First-principles data

Formula  Space group  System  Functional  Remark  ion-clamped dielectric constant  experimental value
perovskite DyFeO3  -  on the r2SCAN+rVV10 structure  HSE06  on the structure from r²SCAN+rVV10  4.99  -
BaTm2ZnO5  No. 62  -  HSE06+D3  -  3.96  -
orthorhombic I  -  -  PBE+D3  -  15.1  -
2H-MoSe2  -  on the r2SCAN+rVV10 structure  r2SCAN  -  12.9  electronic permittivity 17.1 (2H, in the basal plane, infrared reflectivity)
Li2B4O7  I41cd  -  HSEsol  -  2.47  -
Be2(BO3)(OH)  Pbca  on the r2SCAN+rVV10 structure  r2SCAN  -  2.56  -
ilmenite NiTiO3  R-3  -  HSE06+D3  D3 may have made this false  5.11  -
TbMnO3  Pnma  -  PBE  -  7.95  electronic permittivity 5.4 (orthorhombic perovskite, single crystal, along c, fit to infrared reflectivity)